{"formula": "perovskite LaLuO3", "xc": "r2SCANh", "mean atomic volume [Å^3/atom]": 14.6}
{"formula": "hexagonal BaIn5", "sg": "P6/mmm, #191", "xc": "linear response in r2SCAN", "electron-phonon interaction constant λ": 1.12}
{"formula": "orthorhombic HfZrTi2P2", "sg": "Pmc21, #26", "xc": "DFT-r2SCAN", "bulk modulus B [GPa]": 162}
{"formula": "orthorhombic Au5Si2", "sg": "Cmcm, #63", "xc": "r2SCAN, from the optical spectrum", "Drude plasma frequency [eV]": 5.70}
{"formula": "monoclinic NaCo2(SeO4)2(OH)·H2O", "sg": "Cm, #8", "xc": "r2SCAN+U, with HSE06's ε∞", "static relative permittivity": 8.5}
{"formula": "AgZn2InTe4", "sg": "I-42m", "xc": "DFT-HSE06", "theoretical band gap [eV]": 1.53}
{"formula": "Na2InTi(PO4)3", "sg": "Cc", "xc": "DFT-r2SCAN", "phonon MFP at 50% of cumulative κ_L at 300 K from the Boltzmann transport equation with r2SCAN [nm]": 10.0, "isotopically pure average lattice thermal conductivity at 300 K (r2SCAN, BTE) [W/(m·K)]": 1.11, "four-phonon scattering rate of heat-carrying phonons normalized to their total rate at 300 K (Boltzmann equation, r2SCAN functional) [%]": 29.1}
{"formula": "monoclinic WO3", "sg": "P21/c, #14", "experiment": "volume 13.24 Å³/atom (diffraction)", "xc": "r2SCAN+U", "mean atomic volume [Å^3/atom]": 13.3}
{"formula": "monoclinic PbLu2Te4", "sg": "P2/m, #10", "xc": "perturbation theory (r2SCAN)", "ε_∞ (AMSET input)": 9.6}
{"formula": "monoclinic Na2MgSiO4", "sg": "Pc, #7", "xc": "derived from AMSET without the carriers' screening of phonons (r2SCAN's bands fitted to HSE06's, with spin-orbit coupling), and from the phonons' Boltzmann equation (r2SCAN)", "ZT_max (n-type, T = 600 K, κ_ph scaled from 300 K)": 0.027}
{"formula": "tetragonal Zr2NbSi2(111)", "sg": "P4/mbm, #127", "xc": "DFT-r2SCAN", "workfunction [eV]": 4.11}
{"formula": "hexagonal ThRu3B2", "sg": "P6/mmm, #191", "xc": "DFT-r2SCAN", "shear modulus G [GPa]": 110, "tensile modulus [GPa]": 286}
{"formula": "Ta3NbB", "sg": "Cmcm", "case": "(101) surface", "xc": "r2SCAN+rVV10", "workfunction [eV]": 4.70}
{"formula": "BeSnAsP", "sg": "Cc", "xc": "DFT-r2SCAN", "calculated density [g/cm³]": 4.61, "ΔE vs. competing phases [meV per atom]": 5, "cohesive energy (E_coh) [eV atom⁻¹]": 3.59}
{"formula": "rhombohedral InSbSe2", "sg": "R-3m, #166", "xc": "r2SCAN+rVV10", "bulk modulus B [GPa]": 45}
{"formula": "orthorhombic Pr2SeS2", "sg": "Pnma, #62", "xc": "DFT-HSE06", "ΔE_f [eV atom⁻¹]": -2.27}
{"formula": "monoclinic TiGe2O6", "sg": "C2/c, #15", "xc": "phonons at Γ and the response to a field (r2SCAN)", "ε_static as supplied to AMSET": 10.6, "effective polar optical phonon energy [meV]": 73}
{"formula": "rhombohedral Pt3AuBi8", "sg": "R-3, #148", "xc": "DFT-r2SCAN", "ΔE_f [eV atom⁻¹]": -0.20}
{"formula": "tetragonal MgCdSn2As4", "sg": "I-4, #82", "xc": "DFT-r2SCAN", "bulk modulus B [GPa]": 54}
{"formula": "GaAl2Te3", "sg": "C2/m", "xc": "Boltzmann equation in r2SCAN+D4", "fractional contribution of intermode tunnelling to κ_ph at T = 300 K from the phonon Boltzmann equation in r2SCAN [%]": 1.00, "Tr(κ_L)/3 at 300 K from DFT (r2SCAN) and the Boltzmann transport equation [W/(m·K)]": 6.07, "mean relative phonon linewidth at 300 K (dispersion-corrected r2SCAN) [%]": 0.7, "lowest principal lattice thermal conductivity at 300 K from the phonon Boltzmann equation with r2SCAN force constants [W/(m·K)]": 0.87, "ratio of the largest to the smallest principal lattice thermal conductivity at 300 K in r2SCAN with van der Waals interactions": 14.6}
{"formula": "chalcopyrite MgSnAs2", "xc": "DFT-HSE06", "lattice contribution to the thermal conductivity at 300 K, maximum over all directions (Boltzmann transport, HSE06) [W/(m·K)]": 14.54}
{"formula": "orthorhombic InCl2", "sg": "Pnna, #52", "experiment": "InCl2 (phase not stated): formation enthalpy -1.25 eV/atom (298 K)", "xc": "DFT-HSE06", "ΔE_f [eV atom⁻¹]": -1.13}
{"formula": "trigonal SbSe2", "sg": "P-3m1, #164", "xc": "r2SCAN+rVV10", "transport spin polarization (negative if minority spins dominate) [%]": 0.00, "rms group velocity of electrons at the Fermi energy [10⁵ m/s]": 5.29, "smallest principal value of the plasma frequency tensor [eV]": 2.95, "resistivity–mean free path product [10⁻¹⁶ Ω m²]": 19.4, "best-axis resistivity scaling figure of merit ρ_0 × λ [10⁻¹⁶ Ω m²]": 16.8, "ρλ along the worst axis [10⁻¹⁶ Ω m²]": 27.9}
{"formula": "monoclinic PbTi2O6", "sg": "C2/m, #12", "xc": "Meep, on r2SCAN with the gap of HSE06", "zone efficiency of a planar lens at 633 nm [%]": 60.3}